| Crystal | Symmetry | Case | expt. | Method | Remark | Result |
|---|---|---|---|---|---|---|
| KScSe2 (potassium scandium selenide) | R-3m | (11-20) face, 7.9 Å thin film | - | r²SCAN | - | ionisation energy 4.8 eV |
| Sc6IrO12 (scandium iridium oxide) | R-3 | - | - | GGA-PBEsol | doubtful | effective mass of electrons 2.41 m0 |
| Rh4Co | R-3m | (11-20) surface, 4.0 Å film | - | r²SCAN+rVV10 | doubtful | net magnetic moment μ 0.7 μB/atom |
| Au8Ag3Al2 | Cmmm | (010) surface, 22.4 Å film | - | LDA | - | electron work function 4.4 eV |
| WO3 (tungsten oxide) | P-42_1m | Au_W defect, on 1 of 8 sublattice sites | - | r²SCAN+rVV10 | - | highest spin moment of any atom 0.114 μB |
| La4AsPTe2 | Pmm2 | - | - | r²SCAN+D4 | doubtful: it includes the strain energy of another functional's geometry | enthalpy of formation -1.9 eV per atom |
| Co3NiSi8 (cobalt nickel silicide) | P4/mmm | Mn_Co defect (site 1 of 2), on 1 of 12 sublattice sites | - | MS-B86bl | - | DOS within ~0.4 eV of EF 0.335 states/eV per atom |
| epsilon-FeSi | P213 | Ni substituting for Si, 1 in 16 | - | optPBE-vdW | - | net spin magnetisation per cell 4.088 μB; highest spin moment of any atom 0.798 μB |
| RhCu5 intermetallic | - | (010) slab, slab thickness of about 7 Å | - | HSE | - | calculated band gap 0.0 eV |
| Pt1 S3 Te1 Zr1 | P3m1 | V_Te[0] defect, vs. pure elements, 24 atoms/cell | - | N12 | doubtful: it includes the strain energy of another functional's geometry | defect formation energy 1.6 eV |
| ScPt6Zn intermetallic | P4/mmm | Ag_Zn defect, on 1 of 4 sublattice sites | - | r²SCAN | - | DOS within ~0.4 eV of EF 0.716 states/eV per atom |
| S4 Se3 Si1 Y8 | R-3m | V_S[0] defect (site 1 of 2), vs. pure elements, 32 atoms/cell | - | GGA-PBEsol | - | defect formation energy 4.2 eV |
| RhZn2Ga intermetallic | P6_3/mmc | (0001) face, 15.8 Å thin film | - | LDA | doubtful: it includes the strain energy of another functional's geometry | surface energy σ 1.3 J m-2 |
| HgZn2S3 (mercury zinc sulfide) | Fdd2 | (010) face, 5.9 Å thin film | - | r²SCAN | - | surface energy σ 0.4 J m-2 |
| ordered Ba0.5Sr2.5Mg2 | P4/mmm | - | - | GGA-PBEsol | - | DOS within ~0.4 eV of EF 1.052 states/eV per atom |
| HfZr2C3 (hafnium zirconium carbide) | I4/mmm | - | - | r²SCAN+D3(BJ)-ATM | - | DOS within ~0.4 eV of EF 0.131 states/eV per atom |
| HfNbPtS6 | P3m1 | neutral Li interstitial, 36-atom cell | - | r²SCAN+D3(BJ) | - | DOS within ~0.4 eV of EF 0.271 states/eV per atom |
| Pd2Zn5 intermetallic | - | (100) slab, approx. thickness 13 Å, Hg instead of the outermost Zn | - | GGA-PBEsol | - | DOS within ~0.2 eV of EF 0.353 states/eV per atom |
| La2Y3ScTe6 (lanthanum yttrium scandium telluride) | C2/m | - | - | GGA-PBEsol | - | DOS within ~0.4 eV of EF 0.687 states/eV per atom; modulus of rigidity (Hill average) 24.03 GPa; Young's modulus (Voigt–Reuss–Hill average) 64.30 GPa; Poisson's ratio (Voigt–Reuss–Hill average) 0.338 |
| CuAuSn intermetallic | I4/mmm | Pd_Cu defect, on 1 of 10 sublattice sites | - | GGA-PBEsol | - | substitutional energy -0.6 eV |
| YNi4In intermetallic | F-43m | V_In[0] defect, vs. pure elements, 24 atoms/cell | - | PET-OMat-S (machine-learned potential) | - | defect formation energy 1.4 eV |
| WPt4 | I4/m | (110) surface, 13.2 Å film | - | HSE | doubtful: it includes the strain energy of another functional's geometry | surface energy σ 2.4 J m-2 |
| Li1 Mn1 O4 P1 | Cmcm | - | Li1 Mn1 O4 P1 (olivine, Pnma): ordered moment = 4.29 μB (for Mn) | r²SCAN+rVV10 | not the ground state | highest spin moment of any atom 4.390 μB |
| Cr4Fe5 intermetallic | I4/mmm | substitutional vanadium on the chromium site, on 1 of 12 sublattice sites | - | SOGGA11 | doubtful | net spin magnetisation per cell 28.63 μB |